Computed values

Formula & Symmetry & System & Theory & Remark & High-frequency dielectric constant & expt. \\
\hline
rock-salt BaS & Fm$\bar{3}$m & - & PBE+D3 & - & 4.82 & electronic permittivity = 4.64 (rock-salt) \\
cubic ZnKF$_{3}$ & - & geometry optimized at the r²SCAN-D4 level & r²SCAN & - & 2.27 & electronic permittivity = 2.17 (single crystal, infrared reflectivity at room temperature) \\
rock-salt PbSe & - & cell and ions relaxed in r2SCAN+rVV10 & r²SCAN+rVV10 with independent particles and G0W0's gap & - & 16.0 & electronic permittivity = 25.2 (rock-salt) \\
chalcopyrite-type SnZnP$_{2}$ & - & - & PBE+D3 & - & 12.1 & electronic permittivity = 8.08 (chalcopyrite, 300 K) \\
BaGa2Ge2O8 & P21/c & - & HSEsol & - & 2.77 & - \\
spinel Cr$_{2}$CdSe$_{4}$ & Fd$\bar{3}$m & - & RPBE & - & 12.1 & electronic permittivity = 11 (spinel, 295 K) \\
Be$_{2}$SiO$_{4}$ & R$\bar{3}$ & - & r²SCAN0 & - & 2.63 & - \\
Bi$_{2}$O$_{2}$Se & I4/mmm & r2SCAN-optimized structure & GGA-PBEsol & on the structure from r²SCAN & 12.9 & electronic permittivity = 13.3 (single crystal, in the basal plane, infrared reflectivity fit) \\
SnCdP$_{2}$ chalcopyrite & - & cell and ions relaxed in r2SCAN+rVV10 & r²SCAN with spin-orbit coupling & by independent particles and with the shift to HSE06's gap & 9.92 & electronic permittivity = 10 (chalcopyrite) \\
Ni3(BO3)2 & Pnnm & on the r2SCAN+U structure & r²SCAN+U with independent particles and G0W0's gap & - & 3.48 & - \\
cubic Sc$_{2}$O$_{3}$ & - & - & PBE0 & - & 3.90 & electronic permittivity = 4 (square of refractive index) \\
CsCl-type CsBr & Pm-3m & - & r²SCAN+D3 & - & 2.91 & electronic permittivity = 2.78 (CsCl structure, 290 K) \\
scheelite-type MoBaO$_{4}$ & - & - & PBE+U & - & 3.50 & - \\
wurtzite ZnO & - & - & r²SCAN+D3 & - & 4.35 & electronic permittivity = 3.7 (wurtzite, 298 K) \\
NiO & Fm$\bar{3}$m & - & DFT-LDA & - & 38.0 & electronic permittivity = 5.43 \\
parascandolaite (MgKF$_{3}$) & - & r2SCAN-optimized structure & r²SCAN with independent particles and HSE06's gap & - & 1.99 & electronic permittivity = 1.85 (single crystal, infrared reflectivity at room temperature) \\
fluorite CaF$_{2}$ & - & - & revPBE & - & 2.22 & electronic permittivity = 2.045 (fluorite) \\
rock-salt AgCl & - & - & HSE & - & 4.09 & electronic permittivity = 4 (square of refractive index) \\
LiGaO2 & Pna21 & - & HSEsol & - & 3.00 & electronic permittivity = 2.99 (along a, spectroscopic ellipsometry) \\
CaV2O6 & C2/m & - & PBE+U & it relaxed far from the starting structure & 3.70 & - \\
B1 NaI & - & - & PBE+D3 & - & 3.46 & electronic permittivity = 2.91 (rock-salt, square of optical refractive index) \\
perovskite ScPrO$_{3}$ & - & - & B3LYP & - & 4.26 & - \\
seligmannite (CuPbAsS$_{3}$) & - & - & B3LYP & - & 6.54 & - \\
Fe1 Gd1 O3 & Pnma, orthorhombic & at the r2SCAN+rVV10 geometry & HSE & on the structure from r²SCAN+rVV10 & 5.11 & - \\
RTA (RbTiO$_{5}$As) & - & - & r²SCAN0 & - & 3.17 & - \\
BaNd2Ti3O10 & P21/m & - & B3LYP & it relaxed far from the starting structure & 4.49 & - \\
weissbergite (TlSbS2) & P-1 & - & RPBE & - & 5.51 & electronic permittivity = 10.732 (300 K, refractive index dispersion) \\
Nb$_{4}$Sr$_{5}$O$_{15}$ & P$\bar{3}$c1 & - & revPBE+D3 & - & 4.83 & - \\
zinc-blende GaSb & F$\bar{4}$3m & cell and ions relaxed in r2SCAN+rVV10 & HSE & on the structure from r²SCAN+rVV10 & 13.7 & electronic permittivity = 14.44 (zincblende, 4 K, infrared reflectivity) \\
bixbyite In2O3 & Ia-3 & - & PBE+D3 & - & 4.91 & electronic permittivity = 3.95 \\
defect stannite In$_{2}$HgTe$_{4}$ & - & - & r²SCAN+D3 & - & 9.78 & electronic permittivity = 8.53 (defect stannite, single crystal, along c, 300 K, infrared reflectivity) \\
antifluorite Mg$_{2}$Ge & Fm$\bar{3}$m & - & r²SCAN & - & 13.0 & electronic permittivity = 13.9 \\